DFT results

Mg6SSe5 in P31m | r2SCAN | volume 25.5 Å³ per atom
Ga6P2As3Sb in Pmm2 | AM05 | volume 23.1 Å³ per atom
ordered In0.375Ga0.125Al0.5As in Pm | PBEsol | volume 24.8 Å³ per atom
Li5Sc3 in Cmmm | PET-OMAD-S (machine-learned potential) | volume 20.5 Å³ per atom
vacancy-ordered double perovskite K2TiCl6 in Fm-3m | r2SCAN | volume 26.3 Å³ per atom; vs experiment: volume = 26.08 Å³/atom (diffraction)
WRu6Al5 in Cmmm | r2SCAN | volume 13.5 Å³ per atom
rubidium manganese trichloride in P4/mbm | PET-OMat-S (machine-learned potential) (remark: not the ground state) | volume 26.4 Å³ per atom
B5PAs3Sb in R3m | r2SCAN | volume 14.1 Å³ per atom
TiRhAs in F-43m | r2SCAN | volume 16.8 Å³ per atom; vs experiment: TiRhAs (Pnma): volume = 14.88 Å³/atom (diffraction)
ordered SrS0.25Te0.75 in Cmmm | r2SCAN | volume 35.2 Å³ per atom
Li6BiSb in C2/m | SevenNet-l3i5 (machine-learned potential) | volume 20.6 Å³ per atom
BaNi2SnSb in P4/nmm | PET-OMat-S (machine-learned potential) | volume 22.2 Å³ per atom
In6P5As in C2 | r2SCAN | volume 26.2 Å³ per atom
LaAuIn3 in Fmm2 | BEEF-vdW | volume 26.8 Å³ per atom
HfAuN in R-3m | SevenNet-l3i5 (machine-learned potential) | volume 16.5 Å³ per atom
ordered Ga0.5Al0.5Te0.25Se0.25S0.5 in Pm | rev-vdW-DF2 | volume 24.9 Å³ per atom